Computed values

1. BiAl2Rb2AsH2 in Pm, #6: LAK computed lowest direct band-gap energy E_dir 1.678 eV
2. GeSi4 in I4_1/amd, #141: DFT (PBEsol) computed lowest direct band-gap energy E_dir 0.355 eV
3. Mg2Hg2ZnTe5 in I-4m2: hybrid DFT (HSE06) computed lowest direct band-gap energy E_dir 1.365 eV
4. AlAgSe2 in P-4m2, #115: WC computed lowest direct band-gap energy E_dir 0.657 eV; vs experiment: AlAgSe2 (I-42d): band gap 2.55 eV
5. ScNaCs2Cl6 double perovskite in Fm-3m, #225: DD-r2SCANH computed lowest direct band-gap energy E_dir 7.701 eV
6. K2PbMo2O8 in R-3m: PBEsol+U computed lowest direct band-gap energy E_dir 3.529 eV
7. Sr12Si3GeO4 in Pm, #6, ε_[001] = +1.5%, uniaxial: hybrid DFT (HSE06) computed lowest direct band-gap energy E_dir 0.923 eV
8. AlGaIn2O6 in Cm, #8, ε_biax = -0.5% in the (010) plane: PBE0@PBE computed lowest direct band-gap energy E_dir 4.282 eV